DFT results

RbAsH₆ (Pmmm, orthorhombic), 2.5 GPa by r2SCAN+D3(BJ) → volume 12 Å^3/atom
TiMnIrPt (Pmmm) by PBEsol → wavenumber of the lowest-lying optical phonon at the Brillouin zone centre (negative if imaginary) 107.1 cm-1
Mn₂FeSi (P4/mmm, tetragonal) by PBEsol → volume 11 Å^3/atom
Bi2Se2Te (R3m), +2% biaxial strain in the (0001) plane by HSE06+D3 → theoretical minimum vertical band gap 0.671 eV, elastic strain energy 6.113 meV atom⁻¹, mean in-plane normal stress in the tension-positive convention 1.576 GPa [observed: unstrained Bi2Se2Te (alloy, R-3m): band gap = 0.25 eV (ARPES at 10-80 K)]
Cu₂AlGaO₄ (P-6m2, hexagonal) by HSE06 → E_form -1.8 eV atom⁻¹
Cu3Ag (Pm-3m), on the lattice of Pt3Ag by r²SCAN → density of states N(E) averaged over approximately EF ± 0.2 eV 0.353 states/eV per atom, average electron speed at the Fermi level 9.556 10⁵ m/s
Al7InN8 (P-3m1) by r²SCAN → density ρ 4.782 g/cm^3, average nearest-neighbour interatomic distance 2.030 Å, cell parameter a 5.792 Å, unit-cell edge length c 4.969 Å, mean distance d_avg of the 6 nearest atoms from the N site 2.085 Å
V2Ni3Pd3 (Fmmm) by WC (remark: doubtful: it includes the strain energy of another functional's geometry) → E_form -0.1 eV atom⁻¹
SrMnNiGa₂ (C2, monoclinic) by r²SCAN → magnetic moment per atom 0.7 μB/atom
GaAl4BAs6 (P3m1) by GFN1-xTB (tight binding) → wavenumber of the lowest-lying optical phonon at the Brillouin zone centre (negative if imaginary) 32.12 cm-1
CdSc₂HfO₆ (P-6m2, hexagonal) by SevenNet-0 (machine-learned potential) → GH 20.77 GPa, polycrystalline Young's modulus (Hill) 59.04 GPa, second-order elastic constant C11 216.5 GPa, second-order elastic constant C12 202.7 GPa, second-order elastic constant C13 84.47 GPa, second-order elastic constant C33 111.9 GPa
NiCo₂Si₂ (Pmma, orthorhombic) by vdW-DF3-opt1 → theoretical bandgap 0.0 eV
Pt₃Ni (P4/mmm, tetragonal) by WC → theoretical bandgap 0.0 eV
CuSnAs (R-3m, rhombohedral) by rev-vdW-DF2 → E_form 0.1 eV atom⁻¹
NbSn₂S₄Se₂ (P3m1, trigonal) by LDA (remark: doubtful: it includes the strain energy of another functional's geometry) → E_form -0.4 eV atom⁻¹
In₄Ga₂P₅As (P3m1, trigonal) by PBEsol → bulk modulus B 68 GPa